First-principles data

Formula	Symmetry	Case	Method	Result	measured
Cd2HgZn2Se5	R3m	(11-20) surface, 8.3 Å film	SG4	calculated smallest direct gap 1.298 eV	-
K3Na2I5	Immm	-	HSE12s	calculated smallest direct gap 4.684 eV; hole mass (harmonic mean over directions) 1.309 m_e	-
Y3Sc2InN6(100)	#12	15.0 Å thick layer	DFT-HSE06	calculated smallest direct gap 1.217 eV	-
Zn3S2Se(11-20)	#156	3.9 Å thick layer	DFT-r2SCAN	calculated smallest direct gap 3.213 eV	-
SnBr2	P63/m	(0001) surface, 8.8 Å film	HSE12s	calculated smallest direct gap 3.689 eV	bulk SnBr2 (Pnma): band gap = 3.4 eV (powder, 300 K, diffuse reflectance)
MgZn3SSe3	P3m1	(11-20) surface, 9.9 Å film	HSEsol	calculated smallest direct gap 3.169 eV	-
MgCdHgS3(010)	#44	8.2 Å thick layer	DFT-HSE06	calculated smallest direct gap 2.430 eV	-
RuSbAs	P21/c	(010) surface, 12.8 Å film	DFT-HSE06	calculated smallest direct gap 0.666 eV	-
CdHg3Se2Te2	R3m	(11-20) surface, 11.2 Å film	DFT-HSE06	calculated smallest direct gap 1.156 eV	-
HfSSe	#12	-	HISS	calculated smallest direct gap 1.874 eV; hole mass (harmonic mean over directions) 0.312 m_e	-
Ag2CdSiSeTe3(010)	#8	17.5 Å thick layer	HISS+SOC	calculated smallest direct gap 1.615 eV	-
BeCd3S2Te2(11-20)	#160	10.5 Å thick layer	DFT-r2SCAN	calculated smallest direct gap 1.743 eV	-
AlSnO3	P-31m	(11-20) surface, 5.0 Å film	HISS	calculated smallest direct gap 4.591 eV	-
ordered Sn0.5Ge0.25Si0.25(110)	#122	hydrogen-terminated film, 8.6 Å thick	r2SCAN+rVV10+SOC	calculated smallest direct gap 1.352 eV	-
WMo2S5Te	Cm	sheet, 3 layers	HSE12s	calculated smallest direct gap 0.363 eV	-
Cs2KI3	-	(11-20) film, t_film ≈ 10 Å, surface ∥ parent {110}_cubic, outermost Cs → Na	DFT-HSE06	calculated smallest direct gap 3.946 eV	-
In4N3As(11-20)	#156	5.5 Å thick layer	HISS	calculated smallest direct gap 1.365 eV	-
SrSnS2(010)	#31	11.8 Å thick layer	DFT-HSE06	calculated smallest direct gap 1.000 eV	-
ordered Ga0.2Al0.8P0.4Sb0.6(010)	#8	8.3 Å thick layer	DFT-r2SCAN	calculated smallest direct gap 1.380 eV	-
Sc2BiSbTe6	#6	-	DFT-HSE06	calculated smallest direct gap 1.187 eV	-
ordered In0.5Ga0.5As0.75Sb0.25(010)	#8	10.6 Å thick layer	HSEsol	calculated smallest direct gap 1.182 eV	-
In2PAs	Pmc21	(010) surface, 7.3 Å film	DFT-HSE06	calculated smallest direct gap 1.581 eV	-
HgZn2S2Se	#160	-	DFT-r2SCAN	calculated smallest direct gap 0.498 eV	-
Zr2Sn3Se10	#12	sheet, 1-layer	rVV10	calculated smallest direct gap 0.771 eV	-
SrNiO3(10-10)	#186	9.3 Å thick layer	r2SCAN+rVV10	calculated smallest direct gap 1.866 eV	-
Cd3Hg2SeTe4	R3m	(11-20) surface, 4.5 Å film	DFT-HSE06	calculated smallest direct gap 2.381 eV	-
δ-LiAlO2	-	-	DFT-HSE06	calculated smallest direct gap 8.354 eV	-
CdHg3Te4	R3m	(11-20) surface, 11.5 Å film	r2SCAN+D3(BJ)-ATM	calculated smallest direct gap 0.822 eV	-
layered perovskite K2ZnF4(001)	-	13.0 Å thick layer	DFT-HSE06	calculated smallest direct gap 7.369 eV	-
NaMg2InSe4(100)	#121	6.2 Å thick layer	DFT-HSE06	calculated smallest direct gap 2.275 eV	-
thortveitite-type Sc2Ge2O7	C2/m	(110) surface, 10.3 Å film	DFT-HSE06	calculated smallest direct gap 5.932 eV	-
LaH2Cl	R-3m	sheet, 2 layers	rVV10	calculated smallest direct gap 2.875 eV	-